## Na2Ga2S3Se (space group R3m)
r2SCAN meta-GGA results
remark: doubtful: it includes the strain energy of another functional's geometry
enthalpy of formation: -0.30 eV atom⁻¹

## MgCdSeS (space group Pmm2, #25), -0.75% biaxial strain in the (001) plane
HSE06 hybrid DFT results
remark: without LO-TO splitting
highest optical phonon frequency at Γ: 278 cm⁻¹

## Ba2SrNa (space group F-43m, #216)
r2SCAN meta-GGA results
near-Fermi-level density of states (DOS, window half-width ≈ 0.2 eV): 1.444 states/eV per atom
polarization-averaged intraband plasma energy: 2.689 eV
direction-averaged resistivity scaling figure of merit (ρ0λ): 20.10 10⁻¹⁶ Ω m²

## TiVCSi (space group P-3m1, #164)
HISS results
near-Fermi-level density of states (DOS, window half-width ≈ 0.2 eV): 0.309 states/eV per atom

## ScGe (space group Cmcm, #63), +1.6% biaxial strain in the (001) plane
DFT-LDA results
remark: without LO-TO splitting
highest optical phonon frequency at Γ: 268 cm⁻¹

## CsMgAs (space group P4/nmm, #129)
LMBJ results
calculated direct band gap: 2.022 eV

## AuGeSb (space group P213), on the lattice of AuSnSb
DFT (PBEsol) results
near-Fermi-level density of states (DOS, window half-width ≈ 0.4 eV): 0.474 states/eV per atom

## Zn2GeSiN4 (space group I-42m, #121), -2% uniaxial strain along [001]
AM05 results
calculated direct band gap: 1.934 eV

## Ba4Te3O (space group Pm-3m, #221)
HSE12 results
calculated energy band gap: 2.16 eV

## Fe2BiSbO8 (space group Immm, #71), +0.8% uniaxial strain along [100]
HSE06 hybrid DFT results
volume per atom: 11.5 Å³ per atom

## chalcopyrite ZnSnN2 (space group I-42d, #122), -0.5% biaxial strain in the (001) plane
PET-MAD-S 1.6 (machine-learned potential) results
volume per atom: 13.4 Å³ per atom

## α-cristobalite SiO2
r2SCAN-L results
volume per atom: 13.9 Å³ per atom
experiment: volume 14.27 Å³/atom (296 K, diffraction)